{"compound": "Sn4Bi2Se7", "space_group": "C2/m", "method": "r2SCAN", "remark": "doubtful: the average over energy may be far from the value at the Fermi level itself, and can even change the other way", "density of states within about 0.4 eV of the Fermi level [states/eV per atom]": 0.123}
{"compound": "WMoC2", "space_group": "Pmm2", "method": "BLYP", "density of states within about 0.4 eV of the Fermi level [states/eV per atom]": 0.194}
{"compound": "Ti", "space_group": "#65", "system": "substitutional Hf impurity (14-fold site), 8.33% Hf-doped, under +3% (10-10) epitaxial strain", "method": "PBEsol", "density of states within about 0.4 eV of the Fermi level [states/eV per atom]": 1.147}
{"compound": "LaCo2Ni2Zn", "space_group": "#40", "method": "SCAN", "density of states within about 0.4 eV of the Fermi level [states/eV per atom]": 0.690, "spin polarisation near the Fermi level [%]": -44.31, "largest spin moment on one atom [μB]": 1.545}
{"compound": "CoIr", "space_group": "#123", "method": "LDA", "density of states within about 0.4 eV of the Fermi level [states/eV per atom]": 1.377, "spin polarisation near the Fermi level [%]": -1.87, "largest spin moment on one atom [μB]": 0.586, "shear modulus (Hill average) [GPa]": 199.1, "Young's modulus (Hill average) [GPa]": 502.1, "Poisson's ratio (Hill average)": 0.261}
{"compound": "HfTi2TaSi8", "space_group": "#6", "method": "PBEsol", "density of states within about 0.4 eV of the Fermi level [states/eV per atom]": 0.362}
{"compound": "A15 Nb3Pb", "system": "neutral vacant Pb site, 32-atom simulation cell", "method": "LDA", "density of states within about 0.4 eV of the Fermi level [states/eV per atom]": 1.250}
{"compound": "ordered Si3.5Ge2.5C", "space_group": "#160", "system": "As atom occupying a Ge lattice site (site 4 of 5), 1 out of 15", "method": "GFN1-xTB (tight binding)", "remark": "doubtful: the cells may differ in a second way, such as a distortion that only some of them made, so their differences needn't come from the stated change", "density of states within about 0.4 eV of the Fermi level [states/eV per atom]": 0.130}
{"compound": "In", "space_group": "#225", "method": "PBE", "density of states within about 0.4 eV of the Fermi level [states/eV per atom]": 0.500}
{"compound": "ordered Hf0.5Ti0.5MoSi2", "space_group": "#12", "system": "neutral B interstitial, 32-atom simulation cell", "method": "AM05", "density of states within about 0.4 eV of the Fermi level [states/eV per atom]": 0.417}
{"compound": "TbAuCu4", "space_group": "#216", "method": "PBE", "density of states within about 0.4 eV of the Fermi level [states/eV per atom]": 1.229, "spin polarisation near the Fermi level [%]": -61.10, "largest spin moment on one atom [μB]": 5.779, "experiment": "ordered moment 8.9 μB (for Tb, neutron powder diffraction)"}
{"compound": "cubic Laves phase MgZn2", "method": "r2SCAN", "density of states within about 0.4 eV of the Fermi level [states/eV per atom]": 0.244}
{"compound": "TaPtS4", "system": "two-dimensional (2D) nanosheet", "method": "PBEsol", "remark": "doubtful", "density of states within about 0.4 eV of the Fermi level [states/eV per atom]": 0.454}
{"compound": "TaWO4", "space_group": "P-6m2", "system": "Nb substituting for Ta, 1 in 4", "method": "r2SCAN", "density of states within about 0.4 eV of the Fermi level [states/eV per atom]": 0.328}
{"compound": "C15 ZrMo2", "space_group": "Fd-3m", "system": "neutral Zr vacancy, 24-atom cell", "method": "vdW-DF-cx", "density of states within about 0.4 eV of the Fermi level [states/eV per atom]": 0.873}
{"compound": "BaReO3", "space_group": "Pm-3m", "method": "WC", "density of states within about 0.4 eV of the Fermi level [states/eV per atom]": 0.556}
{"compound": "Co2ZrSi2", "space_group": "#139", "system": "Hf atom occupying a Zr lattice site, 1 out of 5", "method": "PBEsol", "density of states within about 0.4 eV of the Fermi level [states/eV per atom]": 0.564}
{"compound": "W2V2S5Te3", "space_group": "Cm", "method": "r2SCAN", "remark": "doubtful", "density of states within about 0.4 eV of the Fermi level [states/eV per atom]": 0.433}
{"compound": "CrN", "space_group": "I4/mmm", "system": "B substituting for N, 1 in 16", "method": "PBEsol", "density of states within about 0.4 eV of the Fermi level [states/eV per atom]": 0.665, "spin polarisation near the Fermi level [%]": 0.55, "net spin moment of the cell [μB]": 3.126, "largest spin moment on one atom [μB]": 1.863}
{"compound": "C15 HfZn2", "space_group": "Fd-3m", "system": "Zr substituting for Hf, 1 in 8", "method": "r2SCAN", "density of states within about 0.4 eV of the Fermi level [states/eV per atom]": 0.900}
{"compound": "hexagonal ReB2", "system": "P atom occupying a B lattice site, 1 out of 16", "method": "TPSS", "density of states within about 0.4 eV of the Fermi level [states/eV per atom]": 0.171}
{"compound": "VMoN2", "space_group": "#164", "system": "neutral vacant vanadium site, 36-atom simulation cell", "method": "r2SCAN", "density of states within about 0.4 eV of the Fermi level [states/eV per atom]": 0.428}
{"compound": "1T-TaS2", "method": "r2SCAN", "density of states within about 0.4 eV of the Fermi level [states/eV per atom]": 0.468}
{"compound": "A15 V3Si", "space_group": "Pm-3n", "system": "neutral Si vacancy, 32-atom cell", "method": "r2SCAN", "remark": "doubtful: the average over energy may be far from the value at the Fermi level itself, and can even change the other way", "density of states within about 0.4 eV of the Fermi level [states/eV per atom]": 1.176}